Computed values

We ran r2SCAN meta-GGA on tetragonal Mn<sub>2</sub>GeO<sub>6</sub> (space group P4<sub>2</sub>/mnm, No. 136) and found that its compression modulus is 254 GPa.

We ran r2SCAN meta-GGA on tetragonal Ra<sub>8</sub>SnO<sub>6</sub> (radium tin oxide) (space group I4/mmm, No. 139) and found that its compression modulus is 45 GPa.

We ran r²SCAN+rVV10 on WMoO6 (space group P21/m) and found that its compression modulus is 69 GPa.

We ran r2SCAN meta-GGA on monoclinic Ir<sub>5</sub>Ge (iridium germanide) (space group C2/m, No. 12) and found that its compression modulus is 323 GPa.

When tetragonal Pt<sub>6</sub>SnTe (platinum tin telluride) (space group I4mm, No. 107) is calculated with r2SCAN meta-GGA, the compression modulus is 182 GPa.

When tetragonal LaZnPO (space group P4/nmm, No. 129) is calculated with r2SCAN meta-GGA, the compression modulus is 80 GPa.

When HfTa (space group Cmmm) is calculated with r2SCAN meta-GGA, the compression modulus is 146 GPa.

When SrCaBiTaO6 (space group R3) is calculated with r2SCAN meta-GGA, the compression modulus is 109 GPa.

When tetragonal Sc<sub>2</sub>CF (space group I4<sub>1</sub>/amd, No. 141) is calculated with DFT (PBEsol), the compression modulus is 121 GPa.

When triclinic NaGdCd<sub>10</sub>O<sub>8</sub>S<sub>4</sub> (space group P1, No. 1) is calculated with r2SCAN meta-GGA, the compression modulus is 65 GPa.

When CaPt4P6 (space group R-3) is calculated with r2SCAN meta-GGA, the compression modulus is 159 GPa.

When monoclinic CaNiGe (calcium nickel germanide) (space group P2<sub>1</sub>/c, No. 14) is calculated with r2SCAN meta-GGA, the compression modulus is 61 GPa.

When tetragonal intermetallic Sc<sub>2</sub>Rh<sub>3</sub>Cd<sub>2</sub> (space group I4/mmm, No. 139) is calculated with r2SCAN meta-GGA, the compression modulus is 118 GPa.

We ran r2SCAN meta-GGA on monoclinic Sc<sub>3</sub>Hf<sub>2</sub>N<sub>5</sub> (scandium hafnium nitride) (space group C2/m, No. 12) and found that its compression modulus is 239 GPa.

We ran r2SCAN meta-GGA on Co2VGe (space group Fm-3m) and found that its compression modulus is 222 GPa.

When tetragonal Fe<sub>2</sub>SiB<sub>2</sub> (space group P4/mbm, No. 127) is calculated with r2SCAN meta-GGA, the compression modulus is 254 GPa.

When cubic intermetallic HfNi<sub>4</sub>Cu (space group F-43m, No. 216) is calculated with r2SCAN meta-GGA, the compression modulus is 202 GPa.

We ran r2SCAN meta-GGA on double perovskite Ba<sub>2</sub>YTaO<sub>6</sub> (space group Fm-3m, No. 225) and found that its compression modulus is 151 GPa. In experiments on it, the bulk modulus is 157 GPa (powder, synchrotron X-ray diffraction in a diamond anvil cell).

We ran r2SCAN meta-GGA on trigonal Cs<sub>3</sub>Ta<sub>2</sub>As<sub>4</sub>O<sub>12</sub>Cl (space group P-3, No. 147) and found that its compression modulus is 20 GPa.

When triclinic HoSbO<sub>4</sub> (space group P-1, No. 2) is calculated with r²SCAN+rVV10, the compression modulus is 169 GPa.

We ran r2SCAN meta-GGA on Bi1 Ge1 La1 O6 (space group P312) and found that its compression modulus is 140 GPa.

We ran r2SCAN meta-GGA on hexagonal intermetallic PdPt<sub>3</sub>Pb<sub>4</sub> (space group P6<sub>3</sub>/mmc, No. 194) and found that its compression modulus is 105 GPa.

When tetragonal V<sub>2</sub>MnB<sub>2</sub> (vanadium manganese boride) (space group P4/mbm, No. 127) is calculated with r2SCAN meta-GGA, the compression modulus is 297 GPa.

We ran r²SCAN+rVV10 on Sr3PBr3 (space group I4132) and found that its compression modulus is 23 GPa.

We ran r²SCAN+rVV10 on tetragonal CuBS<sub>2</sub> (space group I-42d, No. 122) and found that its compression modulus is 127 GPa.

When orthorhombic SrCa<sub>2</sub>CuZn<sub>2</sub>Si<sub>3</sub> (space group Cmcm, No. 63) is calculated with DFT-LDA, the compression modulus is 67 GPa.

When triclinic MnAl<sub>30</sub>HfO<sub>48</sub> (manganese aluminum hafnium oxide) (space group P1, No. 1) is calculated with r2SCAN meta-GGA, the compression modulus is 248 GPa.

We ran r²SCAN+rVV10 on monoclinic Al<sub>8</sub>O<sub>7</sub>Cl<sub>8</sub> (space group P2<sub>1</sub>/m, No. 11) and found that its compression modulus is 50 GPa.

We ran r2SCAN meta-GGA on monoclinic Li<sub>31</sub>Zr<sub>16</sub>N<sub>31</sub> (lithium zirconium nitride) (space group Cm, No. 8) and found that its compression modulus is 137 GPa.

When monoclinic HfZr<sub>2</sub>C<sub>3</sub> (hafnium zirconium carbide) (space group C2/m, No. 12) is calculated with r2SCAN meta-GGA, the compression modulus is 235 GPa.

We ran DFT (PBEsol) on tetragonal K<sub>3</sub>BeF<sub>5</sub> (potassium beryllium fluoride) (space group I4/mcm, No. 140) and found that its compression modulus is 33 GPa.

When Sc2ZrRu2Ag2 (space group I4/mmm) is calculated with r2SCAN meta-GGA, the compression modulus is 133 GPa.